Calculated properties

Q: What does optPBE-vdW give for RhAlCu2 (Pmm2) (-3% biaxial strain in the (001) plane)?
A: The DOS within ~0.2 eV of E_F is 0.425 states/eV per atom, the elastic strain energy is 19.34 meV atom⁻¹ and the mean biaxial stress (tension positive) is -7.722 GPa.

Task: estimate the GGA-PBEsol result for CsAgCdSe2 (I-4m2) (remark: doubtful).
Answer: static ε_r 14.2

Q: What does SevenNet-0 (machine-learned potential) give for La6Co2Ni (P-31m) (remark: doubtful: it relaxed to a cell whose proportions differ from the given one's by over 8%)?
A: The formation energy per atom is -0.11 eV/atom.

Q: What does r²SCAN give for Ca4RhGa3 (Pmm2)?
A: The DOS within ~0.2 eV of E_F is 0.548 states/eV per atom.

Task: estimate the r²SCAN result for Re3FePdNi3 (P4mm).
Answer: DOS within ~0.2 eV of E_F 0.901 states/eV per atom, spin polarization near E_F -12.43 % and largest atomic spin magnetic moment 3.105 Bohr magnetons

Task: estimate the r²SCAN result for HgSnSe (P3m1).
Answer: bulk elastic modulus 24 GPa

Q: What does SG4 give for CoB2 (Pmmn)?
A: The volume is 7.6 A^3/atom.

Task: estimate the HSE result for C4H7I2NTe2 (Cc) (+3.6% uniaxial strain along [001]) (remark: doubtful: the result may have an error that comes from the set-up or the analysis).
Answer: longest center-to-vertex distance in the I coordination polyhedron 3.674 angstrom

Task: estimate the GGA-PBEsol result for Mg5PbSSe5 (R3).
Answer: volume 27.0 A^3/atom

Task: estimate the HSE result for Cr2FeGaN (P4/mmm) (remark: doubtful).
Answer: formation energy per atom -0.17 eV/atom

Task: estimate the r²SCAN result for Cs2SnBrCl3I2 (Amm2).
Answer: harmonic mean of the directional hole effective masses 0.877 m_0 and ΔE relative to the Fmm2 configuration 6.100 meV atom⁻¹

Q: What does HSE give for Ir3CuN (Pm-3m)?
A: The bulk elastic modulus is 292 GPa.

Q: What does r²SCAN give for Sc4BiSe3 (Pmmm) (+2.4% uniaxial strain along [010])?
A: The unit-cell parameter a is 3.935 angstrom, the b-axis length is 5.768 angstrom, the unit cell dimension c is 7.933 angstrom, the crystal density is 5.771 g/cm3, the average nearest-neighbor distance is 2.754 angstrom and the shortest Bi–X distance (X in the first shell) is 2.884 angstrom.

Q: What does LDA give for C6H8Br2N2Ni (P2/c) (on the lattice of C6H8Cl2N2Ni)?
A: The conduction-band effective mass is 1.73 m_0.

Task: estimate the HSE result for YSc2Ge4 (Immm).
Answer: calculated electronic band gap 0.00 eV

Task: estimate the r²SCAN result for CdFeRh4Al2 (P4/mmm).
Answer: bulk elastic modulus 200 GPa

Q: What does GGA-PBEsol give for CaPbY4O8 (F-43m)?
A: The lowest optical phonon frequency at Γ (imaginary shown as negative) is 91.69 cm-1, the ⟨ε_∞⟩ is 4.263, the polarization-averaged long-wavelength refractive index is 2.065 and the refractive index difference n_e − n_o is 0.000.

Q: What does TM give for TiPt6Sn (P4/mmm)?
A: The DOS within ~0.2 eV of E_F is 0.330 states/eV per atom.

Task: estimate the HSE result for Cs4Ag2PAs (Amm2) (-0.8% biaxial strain in the (100) plane).
Answer: calculated electronic band gap 1.65 eV

Task: estimate the r²SCAN result for MgIn2HfN4 (P2/m).
Answer: harmonic mean of the directional hole effective masses 0.489 m_0 and optical transition energy (median) 6.210 eV

Q: What does r²SCAN give for Rb2CuBr7 (I4/mmm)?
A: The formation energy per atom is -1.06 eV/atom.

Q: What does AK13 give for ScAl3N4 (R3m) (-0.75% biaxial strain in the (11-20) plane)?
A: The calculated electronic band gap is 4.06 eV.

Task: estimate the GGA-PBEsol result for Ti6PdSe2 (P-62m).
Answer: second-order elastic constant C33 214.8 GPa, second-order elastic constant C44 72.87 GPa, VRH Poisson's ratio 0.297, longitudinal wave velocity of the polycrystalline aggregate 6.066 km/s, transverse elastic wave velocity in the polycrystal 3.261 km/s and θ_D^el 432.1 K

Q: What does LDA give for Ca2CoAu3 (C2/m) (remark: doubtful: it includes the strain energy of another functional's geometry)?
A: The formation energy per atom is -0.47 eV/atom.

Q: What does optB88-vdW give for VNi6Si (P4/mmm)?
A: The DOS within ~0.2 eV of E_F is 0.755 states/eV per atom.

Task: estimate the GGA-PBEsol result for In2PAs (P-6m2).
Answer: volume 21.8 A^3/atom

Task: estimate the LDA+SOC result for Sr6IrO (P-31m).
Answer: volume 36.4 A^3/atom

Task: estimate the r²SCAN+rVV10 result for Ni2CuSn (P4/mmm).
Answer: volume 12.8 A^3/atom
As measured, Ni2CuSn (Fm-3m) has a volume of 13.05 Å³/atom (diffraction).

Task: estimate the r²SCAN result for In3Ga3N2As4 (P3m1).
Answer: volume 21.1 A^3/atom

Q: What does SOGGA give for Sr3Li2Zn2Sb4 (P-3m1) (remark: without LO-TO splitting)?
A: The ω_max(Γ) is 415 cm-1.

Task: estimate the HSE result for MgAl2O4 (Cmce).
Answer: conduction-band effective mass 0.37 m_0

Task: estimate the r²SCAN result for RuCo3Ni2 (Amm2).
Answer: volume 11.2 A^3/atom